V<sub>2</sub>TaNbO<sub>8</sub> in Imm2, #44, -0.8% [010] uniaxial strain / PET-OMat-S (machine-learned potential) / cell volume per atom 11.5 Å³/atom
PbSrHf2O6 in Pmm2 / MACE-MPA-0 (machine-learned potential) / cell volume per atom 14.4 Å³/atom
Hf<sub>2</sub>TaS<sub>5</sub>Se in Cm, #8, (001)-plane biaxial strain: +1.5% / PBE+D3(BJ) / cell volume per atom 21.4 Å³/atom
ScNbSe3 in R-3 / DFT-PBE / cell volume per atom 22.5 Å³/atom
Sr<sub>3</sub>Ru<sub>2</sub>SnO<sub>9</sub> in Cmmm, #65, (001)-plane biaxial strain: +0.75% / DFT-PBE / cell volume per atom 13.1 Å³/atom
InAuTe in P6<sub>3</sub>/mmc, #194 / PET-OMat-S (machine-learned potential) / cell volume per atom 28.2 Å³/atom
mixed-valence perovskite CsAuI<sub>3</sub>, (100)-plane biaxial strain: +1.2% / MACE-MPA-0+D3(BJ) (machine-learned potential) / cell volume per atom 42.2 Å³/atom [observed: unstrained CsAuI3 (I4/mmm): volume = 41.49 Å³/atom (297 K, diffraction)]
MgIn<sub>2</sub>SbP in P6<sub>3</sub>mc, #186 / DFT-PBE / cell volume per atom 26.9 Å³/atom